Computed values

monoclinic magnesium zinc oxide (Mg2ZnO3) (C2/m) by DFT (PBE) -> E_form -2.26 eV atom⁻¹
trigonal MoSSe (P-3m1) by GFN1-xTB (tight binding) (remark: doubtful: it relaxed to a cell whose proportions differ from the given one's by over 8%) -> bulk elastic modulus 47 GPa
hexagonal hafnium osmium silicide (HfOsSi) (P-62m), uniaxial strain ε = +2.4% along [11-20] by DFT (PBEsol) (remark: doubtful: the average over energy may be far from the value at the Fermi level itself, and can even change the other way) -> near-Fermi-level density of states (DOS, window half-width ≈ 0.2 eV) 0.449 states/eV per atom
monoclinic In8P3As5 (P2) by LAK (remark: doubtful: it includes the strain energy of another functional's geometry) -> E_form -0.45 eV atom⁻¹
tetragonal intermetallic Pt2ZnAg (P4/mmm), -2% (001) biaxial strain by DFT (PBE) -> mean in-plane stress (negative in compression) -3.718 GPa
CoB (Pnma), -0.75% biaxial strain in the (001) plane by rev-vdW-DF2 (remark: doubtful) -> near-Fermi-level density of states (DOS, window half-width ≈ 0.2 eV) 0.161 states/eV per atom
ZrMoN2 (P-3m1), +3% biaxial strain in the (11-20) plane, other dimensions held by optB86b-vdW -> near-Fermi-level density of states (DOS, window half-width ≈ 0.2 eV) 0.339 states/eV per atom
hexagonal zirconium mononitride (P-6m2) by r²SCAN+rVV10 (remark: doubtful: it includes the strain energy of another functional's geometry) -> E_form -1.67 eV atom⁻¹; vs experiment: ZrN (Fm-3m): formation enthalpy = -355.28 kJ/mol (298 K)
V2S5 (Cmmm) by DFT (r2SCAN) -> net magnetic moment μ 0.07 μB per atom
tetragonal strontium chromium vanadium oxide (Sr2CrVO6) (P4/mmm) by DFT (PBEsol) (remark: not the ground state) -> near-Fermi-level density of states (DOS, window half-width ≈ 0.2 eV) 0.434 states/eV per atom, electron spin polarization in an energy window around E_F 39.43 %, max. atomic spin moment m_s 1.554 μ_B
cubic intermetallic TaTiIr4 (F-43m) by DFT (PBE) -> calculated band gap 0.00 eV
cubic intermetallic NaSn3 (Pm-3m), uniaxial strain ε = -1.2% along [001] by DFT (LDA) -> V/N 24.9 Å^3/atom
MnCoPdNi (Pmm2), +2% biaxial strain in the (010) plane, other dimensions held by DFT (LDA) -> near-Fermi-level density of states (DOS, window half-width ≈ 0.2 eV) 1.018 states/eV per atom, average v_F 2.279 10⁵ m/s, electron spin polarization in an energy window around E_F -36.59 %, max. atomic spin moment m_s 3.178 μ_B
BiNbO4 (Pnna) by MACE-MPA-0+D3(BJ) (machine-learned potential) -> V/N 14.2 Å^3/atom; vs experiment: volume = 13.83 Å³/atom (diffraction)
cubic potassium lanthanum titanium oxide (KLaTi2O6) (Fm-3m) by HSEsol -> calculated minimum direct energy gap 3.195 eV
tetragonal yttrium gold silver antimonide (Y2AuAgSb4) (P-4m2) by PET-OMat-S (machine-learned potential) -> lowest zone-centre optic mode frequency (negative when imaginary) 43.64 cm⁻¹
orthorhombic trilithium tantalate (Pmn21) by DFT (PBEsol) -> V/N 11.1 Å^3/atom; vs experiment: Li3TaO4 (C2/c): volume = 9.43 Å³/atom (293 K, diffraction)
Cd2SeTe (R3m), +3% biaxial strain in the (0001) plane, other dimensions held by DFT (PBE) -> average nearest-neighbor distance 2.788 angstrom, d_min(Cd–first shell) 2.712 angstrom, distance from cadmium to the furthest atom in its first coordination sphere 2.899 angstrom
cubic carbon (Fd-3m), -2% (001) biaxial strain by PBE+D3(BJ) -> lowest zone-centre optic mode frequency (negative when imaginary) 1342 cm⁻¹
tetragonal intermetallic RuFe2Pd (P4/mmm), at 2 gigapascals by DFT (PBEsol) (remark: doubtful) -> lattice parameter along the a axis 3.004 angstrom, unit-cell edge length c 5.688 angstrom, crystallographic density D_x 10.32 g cm⁻³, average nearest-neighbor distance 2.544 angstrom, d_min(Pd–first shell) 2.583 angstrom, distance from palladium to the furthest atom in its first coordination sphere 3.004 angstrom
Al4P3As (I-42m) by PET-OMAD-S (machine-learned potential) -> lowest zone-centre optic mode frequency (negative when imaginary) 115.8 cm⁻¹
hexagonal SiSn (P63mc) by LAK (remark: doubtful: it includes the strain energy of another functional's geometry) -> structural energy difference relative to the P2/c form -399.6 meV/atom
Mo3ReS5Se3 (Cm) by PBE+D3(BJ) -> lattice parameter along the a axis 25.30 angstrom, length of lattice vector b 3.173 angstrom, unit-cell edge length c 5.513 angstrom, crystallographic density D_x 6.695 g cm⁻³, average nearest-neighbor distance 2.424 angstrom, lattice angle β of the conventional cell 102.5 °
tetragonal gold vanadium oxide (Au4VO4) (I-42m) by DFT (PBEsol) -> calculated band gap 0.00 eV